DFT results

| Crystal | Symmetry | System | measured | Functional | Result |
|---|---|---|---|---|---|
| Zn2SiO4 | I-42d | -1.5% biaxial strain in the (001) plane | unstrained Zn2SiO4 (I-42d): a = 7.007, c = 6.464 Å (diffraction structure refinement); unstrained Zn2SiO4 (willemite, R-3): density = 4 g/cm³ (specific gravity of mineral) | r²SCAN | lattice parameter along the a axis 6.919 Å; length of lattice vector c 6.582 Å; ρ 4.698 g cm⁻³; average nearest-neighbor distance ⟨d_NN⟩ 1.729 Å; min. Si–1NN distance 1.637 Å; longest Si bond length in the first coordination shell 1.637 Å |
| AgBiPI | R3m, rhombohedral | - | - | GGA-PBEsol | lattice parameter along the a axis 4.073 Å; length of lattice vector c 21.48 Å; ρ 7.665 g cm⁻³; average nearest-neighbor distance ⟨d_NN⟩ 2.796 Å |
| alpha-quartz silicon(IV) oxide | - | (0001) biaxial strain, ε = +2% | unstrained SiO2 (alpha quartz, P3121): a = 4.913, c = 5.405 Å (298 K, X-ray powder diffraction); unstrained SiO2 (α-quartz (low quartz), P3121): density = 2.65 g/cm³ | GGA-PBE | lattice parameter along the a axis 5.130 Å; length of lattice vector c 5.493 Å; ρ 2.391 g cm⁻³; average nearest-neighbor distance ⟨d_NN⟩ 1.627 Å; min. O–1NN distance 1.627 Å; longest O bond length in the first coordination shell 1.628 Å |
| Zr2AsN2 | I4/mmm, tetragonal | at 2 GPa | - | r²SCAN | lattice parameter along the a axis 3.655 Å; length of lattice vector c 12.11 Å; ρ 5.861 g cm⁻³; average nearest-neighbor distance ⟨d_NN⟩ 2.330 Å |
| InGa7Se7S | P3m1, trigonal | - | - | PBE+D3(BJ) | lattice parameter along the a axis 3.788 Å; length of lattice vector c 32.02 Å; ρ 4.956 g cm⁻³; average nearest-neighbor distance ⟨d_NN⟩ 2.476 Å; min. Se–1NN distance 2.484 Å; longest Se bond length in the first coordination shell 2.488 Å |
| PrFeTl | Pnma | - | - | GGA-PBE | lattice parameter along the a axis 8.026 Å; unit-cell parameter b 4.879 Å; length of lattice vector c 7.311 Å |
| calcium metastannate | R3m, rhombohedral | - | CaSnO3 (perovskite type, Pnma): density = 5.572 g/cm³ (X-ray cell volume) | DFT-LDA | lattice parameter along the a axis 5.622 Å; length of lattice vector c 7.065 Å; ρ 5.327 g cm⁻³; average nearest-neighbor distance ⟨d_NN⟩ 2.064 Å; min. O–1NN distance 1.985 Å; longest O bond length in the first coordination shell 2.041 Å |
| Ag2NiPtO4 | Pc | - | - | PBE+U | lattice parameter along the a axis 5.933 Å; unit-cell parameter b 5.561 Å; length of lattice vector c 8.534 Å; cell angle beta (conventional cell) 129.5 ° |
| PtPd2 | I4/mmm, tetragonal | - | - | GGA-PBE | lattice parameter along the a axis 2.788 Å; length of lattice vector c 11.86 Å; ρ 14.69 g cm⁻³; average nearest-neighbor distance ⟨d_NN⟩ 2.788 Å; min. Pt–1NN distance 2.788 Å; longest Pt bond length in the first coordination shell 2.793 Å |
| Si2GeO6 | C222, orthorhombic | - | - | GGA-PBE | lattice parameter along the a axis 5.167 Å; unit-cell parameter b 9.102 Å; length of lattice vector c 5.700 Å; ρ 2.785 g cm⁻³; average nearest-neighbor distance ⟨d_NN⟩ 1.637 Å; min. Si–1NN distance 1.621 Å |
| rhombohedral potassium metaniobate | R3m, rhombohedral | - | KNbO3 (perovskite type): density = 4.62 g/cm³ (X-ray cell volume) | GGA-PBE | lattice parameter along the a axis 5.737 Å; length of lattice vector c 7.065 Å; ρ 4.453 g cm⁻³; average nearest-neighbor distance ⟨d_NN⟩ 2.069 Å |
| PdPtS2 | P-3m1 | - | - | GGA-PBEsol | lattice parameter along the a axis 3.621 Å; length of lattice vector c 5.671 Å; ρ 9.427 g cm⁻³; average nearest-neighbor distance ⟨d_NN⟩ 2.496 Å |
| Ni4SiGe3 | Pm | - | - | r²SCAN | lattice parameter along the a axis 5.287 Å; unit-cell parameter b 3.396 Å; length of lattice vector c 5.764 Å; ρ 7.713 g cm⁻³; average nearest-neighbor distance ⟨d_NN⟩ 2.310 Å; cell angle beta (conventional cell) 90.02 ° |
| InSbNi2O6 | R3, rhombohedral | - | a = 5.217, c = 14.017 Å (trigonal corundum-related Ni3TeO6 type, 295 K, hexagonal setting, X-ray powder diffraction) | PBE+U | lattice parameter along the a axis 5.286 Å; length of lattice vector c 14.21 Å |
| MnNi3F8 | P2/m, monoclinic | (001) biaxial strain, ε = -0.8% | - | GGA-PBEsol | lattice parameter along the a axis 4.648 Å; unit-cell parameter b 3.066 Å; length of lattice vector c 9.471 Å; ρ 4.713 g cm⁻³; average nearest-neighbor distance ⟨d_NN⟩ 1.996 Å; min. F–1NN distance 1.982 Å |
| Tb5NiBi3 | P-62m, hexagonal | - | - | GGA-PBE | lattice parameter along the a axis 9.341 Å; length of lattice vector c 6.446 Å |
| Ga2SeS | P-3m1 | - | - | PBE+D3(BJ) | lattice parameter along the a axis 3.680 Å; length of lattice vector c 15.66 Å; ρ 4.528 g cm⁻³; average nearest-neighbor distance ⟨d_NN⟩ 2.408 Å |
| TaVMoSi6 | P2, monoclinic | (001) biaxial strain, ε = -2.4% | - | GGA-PBE | lattice parameter along the a axis 4.565 Å; unit-cell parameter b 6.341 Å; length of lattice vector c 4.705 Å; ρ 6.890 g cm⁻³; average nearest-neighbor distance ⟨d_NN⟩ 2.472 Å; min. Si–1NN distance 2.450 Å |
| RuNiGe2 | P21 | - | - | GGA-PBE | lattice parameter along the a axis 4.756 Å; unit-cell parameter b 4.832 Å; length of lattice vector c 4.812 Å; ρ 9.162 g cm⁻³; average nearest-neighbor distance ⟨d_NN⟩ 2.448 Å; cell angle beta (conventional cell) 90.13 ° |
| SrFe2GeO6 | P4/mmm, tetragonal | at 2 GPa | - | GGA-PBEsol | lattice parameter along the a axis 3.733 Å; length of lattice vector c 7.432 Å; ρ 5.898 g cm⁻³; average nearest-neighbor distance ⟨d_NN⟩ 2.008 Å; Fe-site bond length averaged over the 6 nearest neighbours 1.864 Å |
| Ti2Sn2S7Se | P3m1 | -1.6% uniaxial strain along [1-100] | - | PBE+D3(BJ) | lattice parameter along the a axis 3.501 Å; length of lattice vector c 23.25 Å; ρ 4.241 g cm⁻³; average nearest-neighbor distance ⟨d_NN⟩ 2.490 Å; min. Ti–1NN distance 2.409 Å; longest Ti bond length in the first coordination shell 2.594 Å |
| Ga2AlAsSb2 | P3m1, trigonal | (0001) biaxial strain, ε = +1.5% | - | GGA-PBEsol | lattice parameter along the a axis 4.299 Å; length of lattice vector c 10.27 Å; ρ 4.901 g cm⁻³; average nearest-neighbor distance ⟨d_NN⟩ 2.570 Å; min. Sb–1NN distance 2.636 Å; longest Sb bond length in the first coordination shell 2.650 Å |
| KY2CuS4 | Cmcm, orthorhombic | (001) biaxial strain, ε = +0.5% | KY2CuS4 (Cmcm): a = 3.947, b = 13.345, c = 13.668 Å (diffraction, on the paper's own axes) | GGA-PBEsol | lattice parameter along the a axis 3.919 Å; unit-cell parameter b 13.39 Å; length of lattice vector c 13.47 Å; ρ 3.840 g cm⁻³; average nearest-neighbor distance ⟨d_NN⟩ 2.556 Å; min. K–1NN distance 3.075 Å |
| TaIrSi | Pnma, orthorhombic | - | a = 6.381, b = 3.787, c = 7.268 Å (diffraction, on the paper's own axes) | GGA-PBEsol | lattice parameter along the a axis 6.367 Å; unit-cell parameter b 3.777 Å; length of lattice vector c 7.257 Å; ρ 15.27 g cm⁻³; average nearest-neighbor distance ⟨d_NN⟩ 2.477 Å |